DFT results

| Formula | Space group | experimental value | Functional | Volume per atom [Å^3/atom] |
|---|---|---|---|---|
| Cu | Fm-3m | volume = 11.81 Å³/atom (diffraction) | PBE | 12.1 |
| SnPbGe6Te8 | Cm | - | r2SCAN | 29.6 |